Formula & Space group & System & lab value & Functional & Remark & Result \\
\hline
intermetallic Ta2NbWRu2 & Cmmm, #65 & - & - & DFT-r2SCAN & - & lattice constant a 4.464 Å; lattice constant b 13.56 Å; lattice constant c 3.187 Å; density 14.48 g/cm³; mean distance to the nearest neighbour 2.741 Å; shortest distance from Ta to its first shell of neighbours 2.740 Å \\
intermetallic Ni2CuSn & P63/mmc, #194 & - & - & PET-OMat-S (machine-learned potential) & - & bulk modulus 132 GPa \\
IrRhIn2 & Pmmm & - & - & DFT-HSE06 & - & density of states within about 0.2 eV of the Fermi level 0.242 states/eV per atom; mean Fermi velocity 8.058 10⁵ m/s \\
KCd2InTe2Se2 & Fmm2, #42 & - & - & MACE-MPA-0 (machine-learned potential) & - & energy of formation -0.63 eV per atom \\
magnesium lutetium iridium oxide MgLu2IrO6 & R-3, #148 & - & - & DFT-HSE06 & - & energy of formation -2.53 eV per atom \\
intermetallic Zn2Al & Cmmm, #65 & - & - & PET-OMAD-S (machine-learned potential) & - & lowest optical phonon at the zone centre (negative if imaginary) 78.50 cm⁻¹ \\
BaMgCO3F2 & P63/m & - & - & DFT-r2SCAN & - & lowest optical phonon at the zone centre (negative if imaginary) 73.36 cm⁻¹; mean electronic relative permittivity 2.594; long-wavelength refractive index (mean over directions) 1.611; birefringence (extraordinary less ordinary index) -0.093 \\
TiCr2CN2 & P3m1, #156 & - & - & r2SCAN+rVV10 & - & net moment 0.11 μB per atom \\
ε-Cu3Sn & Pmmn, #59 & -3.6% biaxial strain in the (010) plane & - & DFT-PBEsol & doubtful & energy relative to the unstrained cell 19.53 meV/atom \\
oxygen & Cmcm, #63 & at 3 GPa & - & SCAN+rVV10 & - & volume 9.9 Å³ per atom \\
beryllium cadmium mercury selenide BeCdHgSe3 & Cm, #8 & - & - & DFT-PBEsol & - & energy of formation -0.49 eV per atom \\
intermetallic HfZrAg & P4/nmm, #129 & - & - & DFT-PBEsol & - & elastic constant C33 124.3 GPa; elastic constant C44 75.67 GPa; Poisson's ratio (Hill average) 0.324; longitudinal speed of sound in a polycrystal 4.042 km/s; transverse speed of sound in a polycrystal 2.065 km/s; elastic Debye temperature 253.6 K \\
intermetallic Ba2SrCa7Zn2 & I4mm, #107 & - & - & DFT-r2SCAN & - & volume 40.6 Å³ per atom \\
In3AlNP3 & Cm, #8 & - & - & DFT-r2SCAN & - & energy of formation -0.29 eV per atom \\
intermetallic VPd2Au & P4/mmm, #123 & +0.75% uniaxial strain along [100] & - & DFT-PBEsol & - & volume 14.7 Å³ per atom \\
BaPb2V6O18 & C2 & - & - & DFT-HSE06 & - & highest zone-centre vibration of the computed cell 1022 cm⁻¹ \\
intermetallic TiZrCrRu & P4mm, #99 & - & - & DFT-r2SCAN & - & volume 16.0 Å³ per atom \\
intermetallic RhAu & I41/amd, #141 & - & - & HISS & - & density of states within about 0.2 eV of the Fermi level 0.341 states/eV per atom; spin polarisation near the Fermi level -38.55 %; largest spin moment on one atom 1.407 μB \\
WPt2Cu & P4/mmm & -0.75% biaxial strain in the (100) plane & - & DFT-HSE06 & - & calculated band gap 0.00 eV \\
Ta2Ru2IrCo3 & C2/m & - & - & DFT-r2SCAN & - & density 14.53 g/cm³; mean distance to the nearest neighbour 2.645 Å; lattice constant a 9.132 Å; lattice constant b 5.344 Å; lattice constant c 5.321 Å; β of the conventional cell 124.8 ° \\
Sn2SiGe5 & Cm, #8 & +3% biaxial strain in the (001) plane & - & DFT-PBEsol & - & lowest optical phonon at the zone centre (negative if imaginary) 47.71 cm⁻¹ \\
intermetallic NiCu5 & P2/m, #10 & - & - & DFT-HSE06 & - & volume 11.7 Å³ per atom \\
beta-barium hexafluorozirconate & - & +1.5% biaxial strain in the (001) plane & unstrained BaZrF6 (Cmme): volume 15.02 Å³/atom (293 K, diffraction) & PET-OMat-S (machine-learned potential) & - & volume 15.8 Å³ per atom \\
magnesium phosphide MgP3 & R-3m, #166 & - & - & optPBE-vdW & - & volume 20.0 Å³ per atom \\
WMoS2Se2 & P-6m2, #187 & - & - & HSE06+D3(BJ) & - & elastic constant C13 14.57 GPa; elastic constant C33 87.77 GPa; elastic constant C44 31.07 GPa; Poisson's ratio (Hill average) 0.190 \\
SrMgNI & P-3m1 & - & - & DFT-PBEsol & - & bulk modulus 56 GPa \\
AgCr4NiSe8 & F-43m & - & - & OFR2 & doubtful & density of states within about 0.4 eV of the Fermi level 0.424 states/eV per atom; spin polarisation near the Fermi level 58.50 %; largest spin moment on one atom 2.855 μB \\
rock-salt TiN & Fm-3m & - & - & PBEsol+DMFT & - & largest lasting moment of a d shell in the paramagnet 0.091 μB; largest instantaneous moment of a d shell 1.426 μB; mass enhancement of the quasiparticles 1.187 \\
BaMgGeSe4 & P4/nbm & - & - & DFT-PBEsol & - & volume 29.9 Å³ per atom \\
silver mercury indium sulfide AgHg2InS4 & I-42m, #121 & +3% uniaxial strain along [001] & - & DFT-PBEsol & - & energy relative to the unstrained cell 1.764 meV/atom; uniaxial stress, positive in tension 0.794 GPa \\
RbIrSe2 & R-3m & - & - & DFT-r2SCAN & - & mean electron mass 0.32 electron masses \\
CaIrO3-type magnesium metasilicate & - & - & - & HISS & - & lowest optical phonon at the zone centre (negative if imaginary) 210.8 cm⁻¹ \\